How well do first-principles methods describe spinel HgCr2S4?

Lattice constant a: calculated: PBE0 10.28 Å; DFT (PBEsol) 10.17 Å; DFT (PBE) 10.34 Å; optB86b-vdW 10.26 Å; revPBE 10.42 Å; vdW-DF2 10.62 Å; DFT-LDA 10.03 Å; r2SCAN+rVV10 10.25 Å; DFT (r2SCAN) 10.3 Å; HSEsol 10.18 Å; hybrid DFT (HSE06) 10.29 Å; OFR2 10.22 Å; RPBE 10.45 Å; r2SCAN0 10.28 Å | measured: 10.256 Å (normal cubic spinel, 300 K, powder XRD); 10.201 Å (spinel); 10.252 Å (normal cubic spinel, 300 K, powder XRD)
Density: calculated: DFT (r2SCAN) 5.27 g/cm³; DFT (PBEsol) 5.469 g/cm³; DFT (PBE) 5.205 g/cm³; r2SCAN+rVV10 5.33 g/cm³ | measured: 5.32 g/cm³ (spinel)
Net moment: calculated: BEEF-vdW 0.857 μB/atom; BLYP 0.857 μB/atom; PBE0 0.857 μB/atom; r2SCAN0 0.857 μB/atom; optB86b-vdW 0.857 μB/atom; DFT-LDA 0.849 μB/atom; OFR2 0.857 μB/atom; DFT (PBE) 0.857 μB/atom; revTPSS 0.856 μB/atom; DFT (r2SCAN) 0.857 μB/atom; hybrid DFT (HSE06) 0.857 μB/atom; vdW-DF2 0.857 μB/atom; DFT (PBEsol) 0.854 μB/atom; AM05 0.854 μB/atom | measured: 0.764 μB (saturation moment per atom, spinel); 0.757 μB (saturation moment per atom, spinel, 4 K); 0.78 μB (saturation moment per atom, spinel, in a saturating field, metamagnetic, spiral order in zero field); 0.8571 μB (saturation moment per atom, 2 K, SQUID magnetometry)